With at 0 K, r2SCAN, we obtain for KZnBe<sub>3</sub>F<sub>9</sub> [P-6c2, #188] a largest clamped Pockels coefficient r of 0.41 pm/V, a largest clamped n³r over the permittivity along the field of 0.24 pm/V and a clamped n³r in the best direction of 1.0 pm/V.

With r2SCAN+rVV10, we obtain for AuCu3-type LaSn<sub>3</sub> a formation energy of -0.6 eV per atom. Experimentally, LaSn3 (Pm-3m) has a formation enthalpy of -60.25 kcal/mol, or -0.6532 eV/atom (AuCu3 type, 298 K, DTA).

With r2SCAN+rVV10, we obtain for ZrICl [P3m1] a density of 5.39 g/cm³, an energy above competing phases of 225 meV/atom, a cohesive energy of 4.23 eV/atom and a states at Fermi level of 0.41 per eV per atom.

Calculations on ScMo<sub>3</sub>B<sub>4</sub> [Amm2, #38] with DFT (LDA) yield a depth of absorption at 30.4 nm by TDDFT of 8.4 nm, a depth of absorption at 58.4 nm by TDDFT of 7.7 nm, a reflectance at 30.4 nm by TDDFT of 2.56 % and a reflectance at 58.4 nm by TDDFT of 28.9 %.

Calculations on Na5Li3Nb8O24 [R3] with DFT-r2SCAN yield a formation energy of -2.7 eV per atom.

With DFT-HSE06, we obtain for Sr<sub>2</sub>YTaO<sub>6</sub> [I4/m, #87] a volume of 14 Å³ per atom. Measurements on Sr2YTaO6 (P21/c) find a volume of 14.04 Å³/atom (293 K, diffraction).

With DFT-r2SCAN, we obtain for MgPdGeO4 [Imma] a formation energy of -1.7 eV per atom.

With evGW0 from r2SCAN, we obtain for SrBr<sub>2</sub> [Pmn2<sub>1</sub>, #31] a least direct gap by evGW0 of 7.09 eV.

Calculations on La<sub>2</sub>Os<sub>2</sub>I [P6<sub>3</sub>/mmc, #194] with r2SCAN+rVV10, from the Fermi surface yield a mean plasma frequency of 2.19 eV.

Calculations on ZrAuGa [F-43m, #216] with DFT-HSE06 yield a calculated band gap of 0.9 eV.

With phonons alone in PBEsol, at 300 K, we obtain for rock salt ScSb a mean free path of electrons at 300 K of 25.5 nm.

Calculations on NaWO3F [P21] with DFT-HSE06 yield a calculated band gap of 3.5 eV.